Calculated properties

Ge2 Hf1 Ni1 (Pmn21), (100) slab, 3.9 Å film by DFT (PBEsol) → calculated band gap 0.00 eV
Cd1 Mg2 O4 Zn1 (P3m1), (11-20) slab, 6.7 Å film by DFT (r2SCAN) → calculated band gap 2.04 eV
Cl2 Hf1 Te2 (C2/m), (001) slab, 12.9 Å film by hybrid DFT (HSE06) → calculated band gap 1.03 eV
Cu1 Sb1 Sn1 (P3m1), (11-20) slab, 10.1 Å film by mTASK → calculated band gap 0.00 eV
La4 S1 Sb1 Se2 (Imma), (110) slab, 9.1 Å film by DFT (r2SCAN) → calculated band gap 0.00 eV
Al1 Pd1 Rh1 Zn1 (P4mm), (110) slab, 6.4 Å film by HSE12s → calculated band gap 0.00 eV
Be3 S1 Se2 (C2/m) by sX-LDA → calculated band gap 3.69 eV
Ag8 Cu1, (100) surface slab, about 9 Å thick ({731} on the underlying cubic axes), with Pd for the outermost Ag by DFT (r2SCAN) → calculated band gap 0.00 eV
Li2UBr6 (C2/m) by HISS → calculated band gap 4.25 eV
PbHfO3 (P21/m), (010) surface, 5.1 Å film by HSEsol → calculated band gap 4.36 eV [measured: bulk PbHfO3 (perovskite, Pbam): band gap 3.4 eV (optical measurement)]
Rh8 Ru1 (I4/mmm), (100) slab, 8.0 Å film by hybrid DFT (HSE06) → calculated band gap 0.00 eV
C1 Ga3 P3 Si1 (Pm) by WC → calculated band gap 0.18 eV
Bi4 Eu1 Mg2 Sr1 (Cmcm) by WC → calculated band gap 0.00 eV
In2 P1 Sb1 (C2), (100) slab, 17.5 Å film by hybrid DFT (HSE06) → calculated band gap 1.17 eV
Ag3 Ir4 (Fmmm) by DFT (r2SCAN) → calculated band gap 0.00 eV
MnFeGe (Pnma), (001) surface, 11.2 Å film by PBEsol+DMFT → calculated band gap 0.00 eV
Cr1 Rh3 (P-6m2), (11-20) slab, 5.3 Å film by hybrid DFT (HSE06) → calculated band gap 0.00 eV
scheelite LiYF4 by hybrid DFT (HSE06) → calculated band gap 10.29 eV [measured: band gap 10.0 eV (scheelite)]
Cr1 V3 (P4/mmm), (110) slab, 4.1 Å film by DFT (r2SCAN) → calculated band gap 0.00 eV
CdAs2 (P21/c), (001) surface, 12.3 Å film by HSEsol → calculated band gap 0.57 eV [measured: bulk CdAs2 (I4122): band gap 1.0 eV (298 K)]
Mg4 S3 Se2 Zn1 (Cm) by sX-LDA → calculated band gap 3.10 eV
Au2 Sb1 Sn1 (R3m), (11-20) slab, 6.2 Å film by HISS+SOC → calculated band gap 0.00 eV
Nb1 Te4 W1 (Cm), ultrathin sheet, 2 layers by r²SCAN+D3(BJ) → calculated band gap 0.00 eV
Zr2WVC4 (R3m), (11-20) surface, 6.3 Å film by DFT (r2SCAN) → calculated band gap 0.00 eV